Simulation summary

crystal, space group, functional, remark, formation enthalpy [eV atom⁻¹], experiment
In₃TiZr₄, I4/mmm, vdW-DF3-opt2, doubtful: it includes the strain energy of another functional's geometry, -0.27, -
TiCoScSi₂, C2/m, MACE-MPA-0 (machine-learned potential), -, -0.80, -
La₄GeP₂Se, P1̄, PET-MAD-S 1.6 (machine-learned potential), -, -1.73, -
Sr₂O₅I, C2, vdW-DF2, doubtful: it includes the strain energy of another functional's geometry, -1.71, -
Zn₂Cu₄Ge₂S₄Te₃Se, P1, DFT-HSE06, -, -0.44, -
Sn₂Sr₃GeF₁₈, R32, DFT-PBEsol, -, -3.07, -
Cd₃Ag₂Au₄, C2/m, DFT-HSE06, -, -0.12, -
Mg₄SrO₅, C2/m, DFT (LDA), doubtful: it includes the strain energy of another functional's geometry, -3.03, -
NbHf₂VC₄, C2/m, DFT-r2SCAN, doubtful: it includes the strain energy of another functional's geometry, -0.86, -
ordered Cd₀.₂Hg₀.₈S, Cm, DFT-PBEsol, -, -0.29, -
Zr₃Sn₂Se₈, C2/m, DFT-HSE06, -, -1.14, -
ordered Ca₄Mg₀.₅Zn₂.₅, Amm2, DFT-PBEsol, -, -0.12, -
HfS, I41md, DFT-PBEsol, -, -1.64, -
Ca4MgTeS4, Immm, DFT-r2SCAN, -, -2.11, -
Al₆ScZr, Fm3̄m, rVV10, doubtful: it includes the strain energy of another functional's geometry, -0.46, -
BiAlO₄, Cmmm, DFT-HSE06, doubtful: it includes the strain energy of another functional's geometry, -1.65, -
gamma-PbCsI₃, Pnma, DFT-HSE06, -, -1.22, formation enthalpy = -538.9 kJ/mol (solution calorimetry in DMSO)
Sr2P, R-3m, DFT-PBEsol, -, -0.86, -
ordered TaW₄.₅Mo₀.₅, P3̄m1, DFT-r2SCAN, -, -0.07, -
Cd2Sn4SeS5, Amm2, DFT-HSE06, doubtful: it includes the strain energy of another functional's geometry, -0.41, -
Sb₄O₇, P1̄, TPSS, doubtful: it includes the strain energy of another functional's geometry, -1.39, -
AsPTe3, C2/m, PET-MAD-S 1.6+D3(BJ) (machine-learned potential), -, 0.08, -
In3Ga2PSb4, Imm2, DFT-HSE06, doubtful: it includes the strain energy of another functional's geometry, -0.22, -
SrPdInGa3, Cmcm, DFT-PBEsol, -, -0.50, -